When BaMg2Ge2 (I4/mmm) is measured, the volume is 24.71 Å³/atom (diffraction). Within BEEF-vdW, BaMg₂Ge₂ in Fmmm is found to have a volume of 25.4 Å³ per atom. Within PET-OMAD-S (machine-learned potential), Ba₂MgSeO₆ in Fm3̄m is found to have a volume of 12.5 Å³ per atom. Within HSE06, ordered In₀.₅Al₀.₅Te in I4/mcm is found to have a volume of 30.9 Å³ per atom. BaSn₂F₆ in Immm was studied in PET-MAD-S 1.6 (machine-learned potential), where its volume equals 17.5 Å³ per atom. Within PBEsol, sodium diselenide in P1̄ is found to have a volume of 26.9 Å³ per atom. Within r2SCAN+D3(BJ)-ATM, BaO4 in C2/c is found to have a volume of 13.9 Å³ per atom. Fe3PbSi2 in P-6m2 was studied in MACE-MPA-0 (machine-learned potential), where its volume equals 15.7 Å³ per atom. Ta6AgPd3 in Amm2 was studied in PET-OMAD-S (machine-learned potential), where its volume equals 16.6 Å³ per atom. BaAs2P in C2/m was studied in PBEsol, where its volume equals 25.9 Å³ per atom. Within PBEsol, Sc4TiVNi6 in C2/m is found to have a volume of 14.5 Å³ per atom. Within HSE06, ZrNbO4F in P2221 is found to have a volume of 13.2 Å³ per atom. Within r2SCAN, Cu2Ni in Cmcm is found to have a volume of 11.1 Å³ per atom. InGa₂P₂As in I4̄m2 (at 6 GPa) was studied in PET-OMat-S (machine-learned potential), where its volume equals 21.8 Å³ per atom. RbCd₂BO₃BrCl in R3 was studied in Hartree-Fock, where its volume equals 28.4 Å³ per atom. PtAu in R3̄m was studied in r2SCAN, where its volume equals 16.3 Å³ per atom. TiIrCoGe in I-4m2 was studied in SG4, where its volume equals 13.1 Å³ per atom. Within LAK, LiTaN₂ in I4̄2d is found to have a volume of 13.4 Å³ per atom. Ti₃Pt₂Ga in P4/mmm was studied in TM, where its volume equals 15.1 Å³ per atom. Within LDA, K2Na2SeTe in P4mm is found to have a volume of 29.4 Å³ per atom. TiRhCo2 in P4/mmm was studied in PBEsol, where its volume equals 11.9 Å³ per atom. CoPd₃Si₈ in Pm3̄m was studied in AM05, where its volume equals 14.7 Å³ per atom. Within Stillinger-Weber (force field), ordered Hg₀.₄Zn₀.₆S₀.₄Te₀.₆ in R3m (-1% biaxial strain in the (10-10) plane) is found to have a volume of 26.4 Å³ per atom. Within Stillinger-Weber (force field), ordered Zn₀.₈Cd₀.₂S₀.₆Te₀.₄ in P1 is found to have a volume of 24.2 Å³ per atom. Within PET-OMat-S (machine-learned potential), ordered In₀.₂₅Ga₀.₇₅N in R3m is found to have a volume of 12.8 Å³ per atom.